DFT results

GGA-PBEsol run on trititanium aluminide (Ti3Al) (space group P63/mmc), at 1.5 GPa finished: elastic constant C44 = 60.90 GPa, Poisson's ratio from the Hill-averaged bulk and shear moduli = 0.290, polycrystalline longitudinal elastic wave velocity vl = 6.869 km s⁻¹, vt (polycrystal) = 3.733 km s⁻¹, ΘD (elastic) = 493.0 K; vs observed: Ti3Al (P63/mmc) at ambient pressure: C44 = 64.1 GPa (single crystal, rectangular parallelepiped resonance), Poisson's ratio = 0.31 (polycrystal, 298 K), Debye temperature = 495 K (polycrystal, calorimetric, specific heat)
MS2 run on rock-salt titanium carbide finished: mean atomic volume = 10.1 Å3/atom; vs observed: volume = 10.13 Å³/atom (diffraction)
GLLB-SC run on antifluorite rubidium selenide finished: calculated Eg = 5.07 eV
GGA-PBE run on platinum(II) sulfide (PtS) (space group P42/mmc), +1% uniaxial strain along [001], other dimensions held finished: total energy per atom referenced to zero strain = 1.661 meV atom⁻¹, uniaxial tensile stress (negative in compression) = 2.783 GPa
r²SCAN run on TiHfCP (space group P4/mmm) finished: density of states within about 0.2 eV of the Fermi energy = 0.360 states/eV per atom, mean Fermi velocity ⟨vF⟩ = 6.091 10⁵ m/s, VRH shear modulus G = 123.6 GPa, E_VRH = 300.6 GPa, elastic constant C11 = 318.0 GPa, elastic constant C12 = 122.4 GPa
GGA-PBEsol run on V2WCN2 (space group P3m1) finished: elastic constant C33 = 909.2 GPa, elastic constant C44 = 270.4 GPa, Drude plasma energy ħω_p averaged over directions = 2.072 eV, intraband plasma frequency ωp (E ∥ ab) = 2.365 eV, c-axis unscreened plasma energy = 1.300 eV, product of resistivity and electron mean free path, averaged over directions = 28.97 10⁻¹⁶ Ω m²
PET-OMAD-S (machine-learned potential) run on NbMo2 (space group P-3m1) finished: heat of formation = -0.07 eV per atom
GGA-PBEsol run on B2 MgLa (space group Pm-3m) finished: λep = 0.514, electronic mean free path at T = 300 K = 3.764 nm